First-principles data

According to HSE, TiTaAgC (R3m, no. 160) has a density of states within about 0.2 eV of the Fermi energy of 0.231 states/eV per atom and an average Fermi velocity of 3.638 10⁵ m/s. At the r2SCAN+SOC level, CaLa2Ir (R3m, no. 160) (under 6 GPa) shows a density of states within about 0.2 eV of the Fermi energy of 1.087 states/eV per atom and an average Fermi velocity of 2.705 10⁵ m/s. At the HSE level, TiPd2In (P4/mmm) shows a density of states within about 0.2 eV of the Fermi energy of 0.355 states/eV per atom and an average Fermi velocity of 4.908 10⁵ m/s. At the r²SCAN level, Sc6RhP2 (P-62m, no. 189) shows a density of states within about 0.2 eV of the Fermi energy of 1.262 states/eV per atom. At the GGA-PBEsol level, ordered Si0.5Ge0.125Sn0.375 (Pmm2, no. 25) shows a density of states within about 0.2 eV of the Fermi energy of 0.048 states/eV per atom, a G_Hill of 38.36 GPa, an E_Hill of 96.15 GPa, a Poisson's ratio (Hill) of 0.253, an empirical Vickers hardness estimate of 5.792 GPa and a longitudinal wave velocity of the polycrystalline aggregate of 5.109 km s⁻¹. At the HSE level, Sc2Ge (P4/nmm) (on the lattice of Ti2Ge) shows a density of states within about 0.2 eV of the Fermi energy of 0.310 states/eV per atom. According to r²SCAN, YRhInGa4 (P4/mmm, no. 123) has a density of states within about 0.2 eV of the Fermi energy of 0.252 states/eV per atom. According to TASK, Cu3AsTe2Se2 (C2) has a density of states within about 0.2 eV of the Fermi energy of 0.249 states/eV per atom. At the LDA (VWN) level, GeP (R-3m) shows a density of states within about 0.2 eV of the Fermi energy of 0.082 states/eV per atom. At the GGA-PBEsol level, Au2AgPd3In2 (C222, no. 21) shows a density of states within about 0.2 eV of the Fermi energy of 0.353 states/eV per atom, a G_Hill of 32.63 GPa, an E_Hill of 91.34 GPa, a Poisson's ratio (Hill) of 0.400, a longitudinal wave velocity of the polycrystalline aggregate of 3.856 km s⁻¹ and a polycrystalline transverse sound velocity of 1.577 km s⁻¹. According to GGA-PBEsol, TiCoAl5 (P4/mmm) has a density of states within about 0.2 eV of the Fermi energy of 0.397 states/eV per atom. According to GGA-PBEsol, ScPt2Ni (P4/mmm, no. 123) has a density of states within about 0.2 eV of the Fermi energy of 0.747 states/eV per atom, an average Fermi velocity of 3.075 10⁵ m/s, a spin polarization P close to the Fermi level of -28.94 %, a G_Hill of 99.26 GPa, an E_Hill of 256.6 GPa and an elastic modulus C11 of 303.5 GPa. According to GGA-PBEsol, Pd3MgCu2 (P-3m1, no. 164) (constrained to the Pd3AgCu2 lattice) has a density of states within about 0.2 eV of the Fermi energy of 0.443 states/eV per atom, a directionally averaged bare plasma frequency of 6.440 eV, a bare in-plane plasma frequency ωp,ab of 6.669 eV, an unscreened plasma frequency along c of 5.955 eV, a direction-averaged resistivity scaling figure of merit (ρ0λ) of 9.027 10⁻¹⁶ Ω m² and a resistivity–mean free path product in the basal plane of 7.923 10⁻¹⁶ Ω m². According to mBEEF, Na4PdPtH4 (Cmmm, no. 65) has a density of states within about 0.2 eV of the Fermi energy of 0.057 states/eV per atom. According to GGA-PBEsol, HfCuAg (I4mm) (on the lattice of HfAuAg) has a density of states within about 0.2 eV of the Fermi energy of 0.564 states/eV per atom, an average Fermi velocity of 2.395 10⁵ m/s, a directionally averaged bare plasma frequency of 2.626 eV, a bare in-plane plasma frequency ωp,ab of 2.787 eV, an unscreened plasma frequency along c of 2.270 eV and a direction-averaged resistivity scaling figure of merit (ρ0λ) of 22.25 10⁻¹⁶ Ω m². According to HSE12, La2ZnSi (Amm2, no. 38) (constrained to the La2AlSi lattice) has a density of states within about 0.2 eV of the Fermi energy of 0.591 states/eV per atom and an average Fermi velocity of 2.639 10⁵ m/s. At the r2SCAN+rVV10 level, Ir5Pt (Cmmm, no. 65) shows a density of states within about 0.2 eV of the Fermi energy of 0.975 states/eV per atom. According to MS0, TiV3In2C2 (P3m1) has a density of states within about 0.2 eV of the Fermi energy of 0.570 states/eV per atom. At the BEEF-vdW level, LaSrMgIn (F-43m, no. 216) shows a density of states within about 0.2 eV of the Fermi energy of 0.735 states/eV per atom and an average Fermi velocity of 3.087 10⁵ m/s. In experiments on unstrained MnAu4 (I4/m), the ordered moment is 4.15 μB (for Mn, ordered alloy). At the HISS level, MnAu4 (I4/m) (on the lattice of TiAu4) shows a density of states within about 0.2 eV of the Fermi energy of 0.226 states/eV per atom, a spin polarization P close to the Fermi level of -3.29 % and a max. atomic spin moment ms of 4.582 μ_B. According to r2SCAN+D3(BJ)-ATM, ZrVAs (I4/mmm, no. 139) has a density of states within about 0.2 eV of the Fermi energy of 0.584 states/eV per atom. According to GGA-PBEsol, La3P2O (Immm, no. 71) has a density of states within about 0.2 eV of the Fermi energy of 0.288 states/eV per atom, a G_Hill of 47.13 GPa, an E_Hill of 120.0 GPa, a Poisson's ratio (Hill) of 0.273, a longitudinal wave velocity of the polycrystalline aggregate of 5.051 km s⁻¹ and a polycrystalline transverse sound velocity of 2.824 km s⁻¹. At the PBEsol+SOC level, CeAu2Mg (Fm-3m, no. 225) (remark: doubtful: the average over energy may be far from the value at the Fermi level itself, and can even change the other way) shows a density of states within about 0.2 eV of the Fermi energy of 2.049 states/eV per atom. According to HSE, RhCuTe4 (P2/m, no. 10) has a density of states within about 0.2 eV of the Fermi energy of 0.224 states/eV per atom, a G_Hill of 27.53 GPa, an E_Hill of 66.08 GPa, a Poisson's ratio (Hill) of 0.200, a longitudinal wave velocity of the polycrystalline aggregate of 3.162 km s⁻¹ and a polycrystalline transverse sound velocity of 1.935 km s⁻¹. At the r²SCAN level, V2Ga (I4/mmm, no. 139) shows a density of states within about 0.2 eV of the Fermi energy of 0.841 states/eV per atom, an average Fermi velocity of 2.878 10⁵ m/s, a directionally averaged bare plasma frequency of 4.038 eV, a bare in-plane plasma frequency ωp,ab of 4.714 eV, a direction-averaged resistivity scaling figure of merit (ρ0λ) of 10.23 10⁻¹⁶ Ω m² and a resistivity–mean free path product in the basal plane of 7.461 10⁻¹⁶ Ω m². According to TASK, Cu2NiSnS4 (I-4) has a density of states within about 0.2 eV of the Fermi energy of 0.454 states/eV per atom, a spin polarization P close to the Fermi level of -80.79 % and a max. atomic spin moment ms of 1.170 μ_B. According to GGA-PBEsol, CaF2-type PtGa2 has a density of states within about 0.2 eV of the Fermi energy of 0.378 states/eV per atom, an average Fermi velocity of 10.58 10⁵ m/s, a directionally averaged bare plasma frequency of 8.277 eV and a direction-averaged resistivity scaling figure of merit (ρ0λ) of 8.049 10⁻¹⁶ Ω m². According to SCAN, GaAl4N2As3 (R3m, no. 160) has a density of states within about 0.2 eV of the Fermi energy of 0.042 states/eV per atom. According to rSCAN, CrB-type VB (Cmcm, no. 63) has a density of states within about 0.2 eV of the Fermi energy of 0.292 states/eV per atom and an average Fermi velocity of 4.119 10⁵ m/s. At the HSE03+SOC level, BaLa (P-3m1, no. 164) (constrained to the BaSr lattice) shows a density of states within about 0.2 eV of the Fermi energy of 1.727 states/eV per atom. At the DFT-LDA level, Ta2NbWC2 (P3m1, no. 156) shows a density of states within about 0.2 eV of the Fermi energy of 0.328 states/eV per atom. Experiment gives unstrained Fe3Ge (Pm-3m) an ordered moment of 2.2 μB (for Fe, by magnetisation measurements). According to BEEF-vdW, L12 Fe3Ge (uniaxial strain ε = -3% along [111]) has a density of states within about 0.2 eV of the Fermi energy of 0.798 states/eV per atom, an average Fermi velocity of 2.555 10⁵ m/s, a spin polarization P close to the Fermi level of -44.06 %, a max. atomic spin moment ms of 2.220 μ_B, a strain energy of 9.472 meV/atom and an axial stress under uniaxial loading (tensile positive) of -8.359 GPa.